DFT results

At the PBE+U level, CsNaMnO3 [Cmcm] shows a maximum site-projected spin moment of 3.000 μB. According to PBE+U, NiIn2O4 [C2] has a maximum site-projected spin moment of 1.770 μB. At the AM05 level, CrLi2O3 [C2/m, no. 12] (remark: not the ground state) shows a maximum site-projected spin moment of 1.624 μB. According to PBEsol, NiKNaF4 [I4mm, no. 107] has a maximum site-projected spin moment of 1.692 μB. At the PBE level, AgNi2Ca5 [I4/mcm, no. 140] shows a maximum site-projected spin moment of 0.000 μB. According to revPBE, ZnCoTe2 [P-4m2, no. 115] has a maximum site-projected spin moment of 1.676 μB. According to PBE+U, Mn2Co2BaO8 [C2/m, no. 12] has a maximum site-projected spin moment of 3.120 μB. According to PBE+U, MnSrOF4 [Fdd2, no. 43] has a maximum site-projected spin moment of 2.870 μB. According to PBEsol, Mn2RbKF6 [Fm-3m, no. 225] has a maximum site-projected spin moment of 4.461 μB. According to vdW-DF-C09, CoMgO2 [P3m1, no. 156] has a maximum site-projected spin moment of 2.531 μB. At the PBE level, FeTlCs2F6 [Fm-3m, no. 225] (+2.25% shear deformation between [110] and [001]) shows a maximum site-projected spin moment of 4.297 μB. According to PBEsol, Sc2TiBiO6 [R3] (+1.6% biaxial strain in the (11-20) plane) has a maximum site-projected spin moment of 0.321 μB, a strain energy of 3.541 meV per atom and a mean biaxial stress (tension positive) of 3.101 GPa. At the PBE level, α-manganese telluride shows a maximum site-projected spin moment of 3.987 μB and an average vF of 2.889 10⁵ m/s. Experimentally, MnTe (P63/mmc) has an ordered moment of 4.35 μB (single crystal, for Mn, single-crystal neutron diffraction at 90 K). According to r2SCAN, K2LiFeO3 [Cmme] has a maximum site-projected spin moment of 3.830 μB. According to PBE+U, VNb2Sr3O9 [P-3m1, no. 164] has a maximum site-projected spin moment of 2.380 μB. According to PBE+U, Gd6Cd22Al [Fm-3m] has a maximum site-projected spin moment of 7.000 μB. According to r2SCAN, CrLiS2 [P-3m1, no. 164] (remark: not the ground state) has a maximum site-projected spin moment of 3.000 μB. When CrLiS2 (P-3m1) is measured, the ordered moment is 2.26 μB (for Cr, powder neutron diffraction). At the PBE level, Fe2BiScO6 [R3, no. 146] (remark: not the ground state) shows a maximum site-projected spin moment of 3.965 μB. At the PBE+U level, Na2La2Mn3O10 [I4/mmm] shows a maximum site-projected spin moment of 3.250 μB. At the PBE+U level, Pb2MnB2O6 [P21/c] shows a maximum site-projected spin moment of 4.610 μB. According to PBE+U, VCdLa2O6 [P21/c, no. 14] has a maximum site-projected spin moment of 1.000 μB. At the WC level, VZrHf2O8 [Pmm2, no. 25] shows a maximum site-projected spin moment of 0.881 μB. According to PBE, Ir7Cr4Si6 [Im-3m, no. 229] has a maximum site-projected spin moment of 2.980 μB. According to r2SCAN, Ni3Zr2O8 [C2/c, no. 15] has a maximum site-projected spin moment of 1.380 μB.